{"formula": "monoclinic WRe₃S₃Se₅", "sg": "Pm, #6", "xc": "r2SCAN+rVV10", "remark": "doubtful: it includes the strain energy of another functional's geometry", "E_form [eV per atom]": -0.40}
{"formula": "InGaS2", "case": "sheet", "xc": "GGA-PBE", "computed minimum vertical band gap [eV]": 1.878}
{"formula": "zinc-blende beryllia", "case": "+0.8% biaxial strain in the (111) plane", "xc": "GGA-PBE", "softest optical mode frequency at q = 0 (negative if unstable) [cm⁻¹]": 672.0, "mean clamped-ion dielectric constant": 3.111, "experiment": "unstrained BeO (alpha, P63mc): electronic permittivity 3 (300 K, approximate)"}
{"formula": "orthorhombic lanthanum diantimonide", "sg": "Cmce, #64", "case": "+2.4% biaxial strain in the (001) plane", "xc": "GGA-PBEsol", "remark": "doubtful", "density of states within about 0.4 eV of the Fermi energy [states/eV per atom]": 0.445, "E_strained − E_unstrained [meV per atom]": 10.12}
{"formula": "half-Heusler HfNiSi", "case": "+3% biaxial strain in the (001) plane", "xc": "r²SCAN", "computed bandgap energy [eV]": 0.57}
{"formula": "tetragonal ordered Sr₀.₅Ca₀.₅Zr₀.₅Ti₀.₅O₃", "sg": "P4̄2c, #112", "case": "-1% uniaxial strain along [001]", "xc": "rigid-ion Morse (force field)", "V/N [Å³ per atom]": 12.7}
{"formula": "ilmenite LN", "xc": "GGA-PBE", "V/N [Å³ per atom]": 11.4, "experiment": "volume 11.26 Å³/atom (diffraction)"}
{"formula": "NiSe", "sg": "P42/mmc", "xc": "DFT-LDA", "remark": "doubtful: the average over energy may be far from the value at the Fermi level itself, and can even change the other way", "density of states within about 0.2 eV of the Fermi energy [states/eV per atom]": 0.685}
{"formula": "2H-InCuO2", "sg": "P63/mmc", "case": "at 3 GPa", "xc": "LAK", "computed minimum vertical band gap [eV]": 1.384}
{"formula": "tetragonal intermetallic Th₃Al₂", "sg": "P4/mbm, #127", "case": "+3% biaxial strain in the (001) plane", "xc": "GGA-PBEsol", "V/N [Å³ per atom]": 27.2}
{"formula": "PdAg4Cd2In", "sg": "R-3m", "xc": "GGA-PBE", "E_form [eV per atom]": -0.07}
{"formula": "monoclinic Ti₃SiO₈", "sg": "C2/m, #12", "case": "+1.6% biaxial strain in the (001) plane", "xc": "HSE", "computed minimum vertical band gap [eV]": 2.889}